Simulation summary

When FeB2O4 [Pc] is calculated with r²SCAN+U, the heat of formation is -2.3 eV per atom.

When NiCO3 (R-3c) is measured, the formation enthalpy is -696.2 kJ/mol (hexagonal, 298 K). When calcite-type nickel carbonate is calculated with r²SCAN+U, the heat of formation is -1.5 eV per atom.

Measurements on MoO3 (Pnma) find a formation enthalpy of -745.3 kJ/mol, or -1.931 eV/atom (298 K, Kubaschewski thermochemical tables). When molybdenum(VI) oxide (MoO3) [Pm] is calculated with r²SCAN+rVV10, the heat of formation is -2.0 eV per atom.

When BiRuBr [P63/m] is calculated with DFT (PBE), the heat of formation is 0.0 eV per atom.

When lithium vanadyl phosphate (LiVO(PO4)) [P-1] is calculated with r²SCAN+U, the heat of formation is -2.6 eV per atom.

We ran r2SCAN meta-GGA on wurtzite-stannite Cu2HgSiS4 and found that its heat of formation is -0.5 eV per atom.

When Cu3InI6 [P31m] is calculated with r²SCAN+rVV10, the heat of formation is -0.3 eV per atom.

We ran r2SCAN meta-GGA on YNiPt2 [Cmcm] and found that its heat of formation is -0.8 eV per atom.

When KAlSiS4 [I222] is calculated with r2SCAN meta-GGA, the heat of formation is -1.3 eV per atom.

When Fr5Cu4O7(O2) [P1] is calculated with r2SCAN meta-GGA, the heat of formation is -1.0 eV per atom.

When TaRe3 [P63/mmc] (non-spin-polarized) is calculated with r2SCAN meta-GGA, the heat of formation is 0.1 eV per atom.

When Rb2MnI6 [I4/m] is calculated with r²SCAN+rVV10, the heat of formation is -1.0 eV per atom.

We ran r2SCAN meta-GGA on Tm2MgO4 [Fd-3m] and found that its heat of formation is -3.6 eV per atom.

When Sm2CoCrO6 [P21/m] is calculated with r2SCAN meta-GGA, the heat of formation is -2.9 eV per atom.

When Sc2Ni2Sn [P4/mbm] is calculated with DFT (PBE), the heat of formation is -0.6 eV per atom.

We ran r2SCAN meta-GGA on KLaCuO2(CO3) [P4bm] and found that its heat of formation is -2.1 eV per atom.

We ran HSE06 hybrid DFT on Li3TaS4 [Pmn21] and found that its heat of formation is -1.3 eV per atom.

In the lab, VF4 (P21/c) shows a formation enthalpy of -335.4 kcal/mol (298 K). We ran r²SCANh on vanadium tetrafluoride (VF4) [P21/c] and found that its heat of formation is -3.2 eV per atom.

We ran r²SCAN+rVV10 on BaCaP2Se6 [P21] and found that its heat of formation is -1.1 eV per atom.

When Cs2AgCl4 [P21/m] is calculated with HSE06 hybrid DFT, the heat of formation is -1.3 eV per atom.

We ran r²SCAN+rVV10 on NaRu4P4 [Cmmm] and found that its heat of formation is -0.6 eV per atom.

Measurements on Li2C2O4 (P21/c) find a formation enthalpy of -1375 kJ/mol (powder, 298.15 K, solution calorimetry). We ran r2SCAN meta-GGA on Li2C2O4 [P21/c] and found that its heat of formation is -1.7 eV per atom.

When LiTiOF3 [Cc] is calculated with r2SCAN meta-GGA, the heat of formation is -3.4 eV per atom.

When HgCoAlO4 [Imma] is calculated with DFT (PBE), the heat of formation is -1.4 eV per atom.

When Ti3MoAl2 [I4/mmm] is calculated with r2SCAN meta-GGA, the heat of formation is -0.4 eV per atom.

When K3Ca2Cm3S8 [R-3m] is calculated with r2SCAN meta-GGA, the heat of formation is -2.1 eV per atom.

We ran r2SCAN meta-GGA on Cs4MoO4(O2) [C2] and found that its heat of formation is -1.8 eV per atom.

When BaCr3O6 [C2/m] is calculated with r2SCAN meta-GGA, the heat of formation is -2.5 eV per atom.

When Mn5SbTe8 [P3m1] is calculated with r²SCAN+rVV10, the heat of formation is -0.4 eV per atom.

We ran r2SCAN meta-GGA on LiCaFeF6 [P42nm] and found that its heat of formation is -3.3 eV per atom.

When LiMgPdSn-type MnFeCoGa is calculated with r2SCAN meta-GGA, the heat of formation is -0.1 eV per atom.

We ran DFT (PBE) on Sr2AuGaSi2 [Imm2] and found that its heat of formation is -0.6 eV per atom.